Computed values

- ZrSnSe2Te2, freestanding sheet: DFT (PBEsol) (remark: doubtful) average DOS within approximately ±0.2 eV of the Fermi level 0.214 states/eV per atom
- B27 TiSi, +2.4% shear strain between [010] and [100]: DFT (PBE) average DOS within approximately ±0.2 eV of the Fermi level 0.316 states/eV per atom, ΔE vs. the undeformed cell 3.935 meV atom⁻¹, τ 3.510 GPa
- WSSe (Cm), +1.5% uniaxial strain along [010]: HSE06@PBE calculated minimum direct band gap 1.940 eV [observed: WSSe (alloy, P63/mmc): optical gap = 1.77 eV (1 layer, micro-photoluminescence peak)]
- Sn3V2S8Se2 (P3m1), +3% biaxial strain in the (0001) plane: PBE+D3(BJ) relative change in the (0001) interplanar spacing -3.128 %
- hexagonal close-packed La, -1.6% biaxial strain in the (0001) plane: DFT (r2SCAN) mean atomic volume 37.1 Å^3/atom [observed: unstrained La (Fm-3m): volume = 37.30 Å³/atom (diffraction)]
- beta-GaLiO2, +1% biaxial strain in the (010) plane: DFT (PBE) calculated energy gap 3.16 eV [observed: unstrained GaLiO2 (Pna21): band gap = 5.2 eV]
- InP (P63/mmc): DFT (PBE) average DOS within approximately ±0.2 eV of the Fermi level 0.384 states/eV per atom, average vF 6.261 10⁵ m/s, polycrystalline shear modulus in the Voigt-Reuss-Hill approximation 24.68 GPa, Young's modulus (Voigt–Reuss–Hill average) 66.38 GPa, total energy per atom referenced to the wurtzite (B4) structure 300.9 meV atom⁻¹ [observed: InP (F-43m): shear modulus = 33 GPa; InP (zincblende, F-43m): Young's modulus = 93.8 GPa (isotropic polycrystal average)]
- Fe2Sr3O5 (Immm), +1% biaxial strain in the (001) plane: DFT (LDA) (remark: doubtful) magnetization M 0.51 Bohr magnetons per atom
- SnPbAs2 (R3m), -0.8% biaxial strain in the (0001) plane: PBE+D3(BJ) length of lattice vector a 4.141 Å, unit cell dimension c 26.89 Å, mass per unit volume 5.936 g cm⁻³, mean distance to the closest neighbouring atom 2.662 Å, shortest Sn–neighbor distance in the first coordination shell 2.596 Å, longest Sn bond length in the first coordination shell 2.675 Å
- ZnCd3Te4 (P-43m), -3.6% uniaxial strain along [110], other dimensions held: MACE-MPA-0 (machine-learned potential) (remark: without LO-TO splitting) top zone-centre optical mode 164 cm⁻¹
- AlCuC2O6 (R-3), -1.5% biaxial strain in the (0001) plane: DFT (PBEsol) mean atomic volume 8.9 Å^3/atom
- α-quartz GeO2: DFT (PBEsol) (remark: doubtful: it includes the strain energy of another functional's geometry) formation energy per atom -1.62 eV per atom [observed: formation enthalpy = -557.82 kJ/mol (hexagonal, 298 K)]
- Zn3LuPAs2 (P-6m2): PBEsol+U calculated minimum direct band gap 1.040 eV
- MoGeSi (Cm): DFT (r2SCAN) (remark: doubtful: it includes the strain energy of another functional's geometry) formation energy per atom -0.25 eV per atom
- GaCuSSe (Cc), -1.2% biaxial strain in the (100) plane: AM05+U mean atomic volume 19.7 Å^3/atom
- Pb5SSe4 (R3m): DFT (PBEsol) electron band mass 0.37 mₑ
- InScN2 (P4/mmm): DFT (PBE) C33 275.8 GPa, C44 125.7 GPa
- PbCaNb2O6 (P4/mmm): DFT (PBEsol) formation energy per atom -2.46 eV per atom
- AuKBr2 (P-3m1): LAK electron band mass 0.33 mₑ
- InAl2Ga3N3P3 (P31m), +3% biaxial strain in the (11-20) plane, other dimensions held: MS2 ΔE vs. the undeformed cell 23.84 meV atom⁻¹, mean in-plane stress σ∥ (positive = tensile) 7.516 GPa
- In8Te2Se3S3 (Pm), +1% biaxial strain in the (001) plane: PBE+D3(BJ) ΔE vs. the undeformed cell 1.046 meV atom⁻¹, mean in-plane stress σ∥ (positive = tensile) 0.725 GPa
- InGaTe2 (P63mc): r2SCAN+rVV10 mean atomic volume 33.1 Å^3/atom
- Zr2PbBaO6 (Pmm2), +3% biaxial strain in the (001) plane, other dimensions held: LAK calculated minimum direct band gap 3.832 eV
- ZnCdF4 (Cmmm), at 3 GPa: PBEsol+D3 calculated energy gap 3.19 eV
- Sn3ZrS8 (R-3m), +3% biaxial strain in the (0001) plane: DFT (PBEsol) ΔE vs. the undeformed cell 10.20 meV atom⁻¹, mean in-plane stress σ∥ (positive = tensile) 2.412 GPa
- ZnCdS2 (Ima2): PBE+D3 calculated minimum direct band gap 1.399 eV
- AgCo2 (I4/mmm), -1.2% biaxial strain in the (001) plane: DFT (PBEsol) average DOS within approximately ±0.2 eV of the Fermi level 0.820 states/eV per atom, average vF 3.624 10⁵ m/s, spin polarization near EF -58.32 %, largest local magnetic moment (spin contribution) 1.601 μ_B, ΔE vs. the undeformed cell 1.750 meV atom⁻¹, mean in-plane stress σ∥ (positive = tensile) -1.728 GPa
- AlGaAsSb (R3m): rVV10 formation energy per atom -0.23 eV per atom
- NbTaRb2S6 (Fm-3m), on the lattice of K2TaNbS6: DFT (PBE) mean distance to the closest neighbouring atom 2.633 Å, average distance from the Rb site to its 12 nearest neighbors 3.442 Å
- zinc-blende BP: PBE+D3(BJ) static dielectric constant ε0 9.3 [observed: static permittivity = 11 (cubic, 298 K)]
- Ge2VSbS5 (P3m1): rVV10 length of lattice vector a 3.812 Å, unit cell dimension c 15.19 Å, mass per unit volume 4.154 g cm⁻³, mean distance to the closest neighbouring atom 2.615 Å
- AlB3N3P (Cm), +3% biaxial strain in the (001) plane, other dimensions held: HSE06@PBE calculated energy gap 1.92 eV